Calculated properties

Experiment gives LaGaBi2 (P6/mmm) a volume of 29.10 Å³/atom (295 K, diffraction). We ran r²SCAN+rVV10 on LaGaBi2 in P4/mmm, No. 123 and found that its cell volume per atom is 28.1 Å³/atom.

We ran r²SCAN+U on CuMgGe2O6 in C2/c, No. 15 and found that its Cu 3d electron count per atom (filled states) is 9.2, its centroid of the occupied Cu 3d PDOS (E_VBM = 0) is -3.49 eV, its Ge 4s electron count per atom (filled states) is 0.5, its centroid of the occupied Ge 4s PDOS (E_VBM = 0) is -8.14 eV, its Ge 4p electron count per atom (filled states) is 1.0 and its centroid of the occupied Ge 4p PDOS (E_VBM = 0) is -5.02 eV.

We ran DFT-r2SCAN on GdY(PO4)2 in I-4m2, No. 119 and found that its E(next same-spin CB) − E(lowest CB) is 0.00 eV, its energy distance to the bottom of the conduction band of opposite spin is 1.24 eV, its mh* is 3.3 m_e, its mdh* is 4.1 m_e, its valence-band effective DOS at 300 K is 2.1e+20 per cm³ and its valence-band separation Ev1 − Ev2 within the VBM spin channel is 0.01 eV.

We ran DFT-r2SCAN on Li8NbO6 in P-1, No. 2 and found that its elastic modulus c45 is 1.8 GPa, its elastic modulus c46 is -17.8 GPa and its elastic modulus c56 is -0.9 GPa.

We ran r²SCAN+rVV10 on EuRuB in P4/nmm, No. 129 and found that its CIELAB lightness L* is 63, its CIELAB red-green coordinate a* is -3, its color parameter b* is -4 and its CIE 1976 a,b chroma is 5.

When SrCu4Zn9 in I4/mcm, No. 140 is calculated with DFT-r2SCAN, the width of the energy range where the principal components of Re ε differ in sign is 0.00 eV and the mean imaginary part of the interband dielectric function from 800 to 2500 nm is 57.

We ran r²SCAN+rVV10 on CsAgPb2Cl7 in I-4m2, No. 119 and found that its density of electronic states at εF is 0.30 per eV per atom.

Measurements on La2NiO4 (Cmce) find a Néel temperature of 320 K (roughly, in a field of 1 T, by SQUID magnetometry, on a single crystal). Measurements on La2NiO4 (phase not stated) find a Curie-Weiss temperature of -500 K (approximate, high-temperature Curie-Weiss fit, magnetic susceptibility). We ran DFT-r2SCAN on La2NiO4 in Cmce, No. 64 and found that its critical temperature for antiferromagnetic order is 235 K, its magnetic ordering temperature in the mean-field approximation is 532 K and its Weiss constant θ is -489 K.

We ran DFT-r2SCAN on Ba2SrTaO6 in C2/m, No. 12 and found that its Ba 5p electron count per atom (filled states) is 5.9, its centroid of the occupied Ba 5p PDOS (EF = 0) is -10.60 eV, its Ta 5d electron count per atom (filled states) is 2.4, its centroid of the occupied Ta 5d PDOS (EF = 0) is -2.95 eV, its O 2p electron count per atom (filled states) is 5.1 and its centroid of the occupied O 2p PDOS (EF = 0) is -1.53 eV.

When SrZnMn(PO4)2 in P-1, No. 2 is calculated with r²SCAN+U, the magnitude of the Zn quadrupole coupling constant is 15.5 MHz, the highest Zn NQR frequency is 4.63 MHz, the EFG tensor eigenvalue Vzz for Mn is -3.52 ×10²¹ V/m², the asymmetry parameter of the electric field gradient at Mn is 0.43, the magnitude of the Mn quadrupole coupling constant is 28.1 MHz and the highest Mn NQR frequency is 8.15 MHz.

We ran DFT-r2SCAN on Sc4Mg5Ag2 in P2/m, No. 10 and found that its resistivity–mean free path product along the worst axis is 23.2 ×10⁻¹⁶ Ω m².

When ScCoIn5 in P4/mmm, No. 123 is calculated with DFT-r2SCAN, the PDOS(EF) of scandium 3d orbitals per eV per atom of Sc is 0.56, the PDOS(EF) of cobalt 3d orbitals per eV per atom of Co is 0.76, the PDOS(EF) of indium 5s orbitals per eV per atom of In is 0.035 and the PDOS(EF) of indium 5p orbitals per eV per atom of In is 0.19.